Task: estimate the HSEsol result for ZrTiO4 (Pmn21) (-1.5% biaxial strain in the (001) plane).
Answer: theoretical E_g 3.63 eV
Experiment gives unstrained ZrTiO4 (alloy, Pbcn) a band gap of 3.65 eV (diffuse reflectance at room temperature).

Q: What does MACE-MPA-0 (machine-learned potential) give for Hf3Co3GeSi2 (P-6, #174)?
A: The Voigt–Reuss–Hill shear modulus is 92.52 GPa, the E_VRH is 238.4 GPa, the C11 is 284.6 GPa, the C12 is 128.5 GPa, the C13 is 148.3 GPa and the C33 is 269.3 GPa.

Task: estimate the GGA-PBE result for HfNbNi2 (P4/mmm, #123) (external pressure of 9 GPa).
Answer: total DOS at the Fermi energy 1.014 states/eV per atom

Task: estimate the r2SCAN+rVV10 result for Hf2S3Te (P3m1).
Answer: N(E) within ~0.2 eV of E_F 0.356 states/eV per atom

Q: What does GGA-PBEsol give for B1 LiBr?
A: The Poisson's ratio from the Hill-averaged bulk and shear moduli is 0.229, the longitudinal acoustic velocity (polycrystalline average) is 3.866 km s⁻¹, the polycrystalline shear wave velocity is 2.291 km s⁻¹ and the Debye temperature Θ_D from the average sound velocity is 279.3 K.
When it is measured, the Poisson's ratio is 0.267 (single crystal, 300 K), the longitudinal speed of sound is 3.624 km/s (rock salt, 295 K, Hill average of single-crystal elastic constants, ultrasonic pulse), the transverse speed of sound is 2.072 km/s (isotropic speed) and the Debye temperature is 267 K (NaCl type, diffraction, from X-ray Debye-Waller factors).

Task: estimate the EAM (force field) result for Fe14CoNi (Cmmm, #65) (ε_biax = +1% in the (001) plane).
Answer: total energy per atom referenced to zero strain 2.334 meV per atom and avg. in-plane stress (+ = tension) 3.130 GPa

Task: estimate the PBE0@PBE result for Mg3CTe (Pm-3m, #221) (ε_biax = +0.8% in the (001) plane).
Answer: theoretical E_g 2.02 eV

Task: estimate the vdW-DF-cx result for TaWNbP3 (Cm, #8).
Answer: average volume per atom 15.3 Å³ per atom

Task: estimate the PBE+D3(BJ) result for NbSSe (P-6m2, #187) (ε_biax = +1.5% in the (0001) plane) (remark: doubtful).
Answer: N(E) within ~0.4 eV of E_F 0.699 states/eV per atom

Task: estimate the TASK result for GaAlO3 (R3m, #160).
Answer: electron band mass 0.35 m0

Q: What does Stillinger-Weber (force field) give for Zn3S2Se (C222, #21) (remark: doubtful: it relaxed to a cell whose proportions differ from the given one's by over 8%)?
A: The average volume per atom is 19.5 Å³ per atom.

Q: What does GGA-PBE give for Ni2Ag3Cu2Ga (Pmmm, #47) (external pressure of 9 GPa)?
A: The a-axis lattice constant is 3.754 angstrom, the b-axis lattice constant is 3.960 angstrom, the c-axis length is 7.174 angstrom, the mass density is 9.931 g/cm^3, the average nearest-neighbour interatomic distance is 2.574 angstrom and the shortest Cu nearest-neighbour distance is 2.581 angstrom.

Task: estimate the BLYP result for Cu2InGaO4 (P-3m1, #164).
Answer: average volume per atom 13.3 Å³ per atom

Task: estimate the GGA-PBE result for Al3SbAs2 (P3m1, #156) (remark: without LO-TO splitting).
Answer: maximum zone-center phonon frequency (no LO-TO splitting) 358 cm^-1

Q: What does GGA-PBEsol give for ZrRuN2 (P-6m2, #187) (constrained to the ZrTiN2 lattice) (remark: doubtful)?
A: The avg. Fermi velocity v_F is 2.478 10⁵ m/s.

Task: estimate the HSE06 hybrid DFT result for a free-standing 2D crystal of MoS2 (constrained to the MoSe2 lattice).
Answer: EA 4.73 eV

Task: estimate the r2SCAN meta-GGA result for AgCu2Sn (R3m).
Answer: a-axis lattice constant 4.460 angstrom, c-axis length 22.02 angstrom, mass density 9.291 g/cm^3, average nearest-neighbour interatomic distance 2.627 angstrom, shortest Cu nearest-neighbour distance 2.572 angstrom and maximum first-shell bond length around copper 3.254 angstrom

Task: estimate the AM05 result for ordered MgTe0.75S0.25 (Cm, #8) (remark: doubtful: it includes the strain energy of another functional's geometry).
Answer: formation energy from the elements -0.90 eV/atom

Q: What does SevenNet-0 (machine-learned potential) give for CaHgOS (P63mc, #186) (+1.6% biaxial strain in (0001), no Poisson relaxation)?
A: The total energy per atom referenced to zero strain is 4.853 meV per atom and the avg. in-plane stress (+ = tension) is 2.275 GPa.

Q: What does GGA-PBE give for Co2CS (Pmn21) (-1% biaxial strain in the (010) plane)?
A: The a-axis lattice constant is 2.735 angstrom, the b-axis lattice constant is 6.231 angstrom, the mass density is 6.111 g/cm^3, the average nearest-neighbour interatomic distance is 1.963 angstrom, the shortest C nearest-neighbour distance is 1.826 angstrom and the maximum first-shell bond length around carbon is 1.963 angstrom.

Task: estimate the DFT-LDA result for LiPbH3 (Pm-3m, #221) (constrained to the LiBaH3 lattice).
Answer: Voigt–Reuss–Hill shear modulus 24.41 GPa, E_VRH 56.97 GPa, C11 57.58 GPa, C12 13.98 GPa, C44 26.32 GPa and Poisson's ratio from the Hill-averaged bulk and shear moduli 0.167

Task: estimate the GGA-PBEsol result for PdPtTe2 (P-3m1, #164) (external pressure of 3 GPa).
Answer: average volume per atom 21.0 Å³ per atom

Task: estimate the r2SCANh result for GaInO3 (R3, #146).
Answer: theoretical E_g 3.14 eV
Measurements on GaInO3 (β-Ga2O3 type, C2/m) find a band gap of 3.3 eV (approximate).

Task: estimate the GGA-PBE result for Hf3WFe8 (P3m1, #156).
Answer: average volume per atom 13.6 Å³ per atom

Task: estimate the r2SCAN+SOC result for LaIn3 (Pm-3m, #221) (remark: doubtful).
Answer: avg. Fermi velocity v_F 6.043 10⁵ m/s

Task: estimate the GGA-PBE result for Te3O5Se4 (Amm2) (remark: doubtful: it includes the strain energy of another functional's geometry).
Answer: formation energy from the elements -0.24 eV/atom

Q: What does MACE-MPA-0 (machine-learned potential) give for pyrochlore Lu2Hf2O7 (Fd-3m, #227)?
A: The lowest optical phonon frequency at Γ (imaginary shown as negative) is -34.36 cm^-1.

Task: estimate the GGA-PBE result for ordered Sn0.5Si0.5O2 (Cc, #9).
Answer: formation energy from the elements -2.04 eV/atom

Task: estimate the MACE-MPA-0+D3(BJ) (machine-learned potential) result for orthorhombic CsPbBr3 (Pnma) (+1% uniaxial strain along [100]).
Answer: total energy per atom referenced to zero strain 0.136 meV per atom and axial stress under uniaxial loading (tensile positive) 0.113 GPa

Task: estimate the PBE+D3 result for Rb6GaAlO6 (Cm, #8).
Answer: electron band mass 0.37 m0

Q: What does revPBE give for CaLiAs (P-62m)?
A: The electron band mass is 0.30 m0.

Task: estimate the r2SCAN meta-GGA result for Na3ScF6 (Fm-3m, #225) (remark: doubtful).
Answer: directionally averaged hole effective mass (harmonic mean) 3.582 m0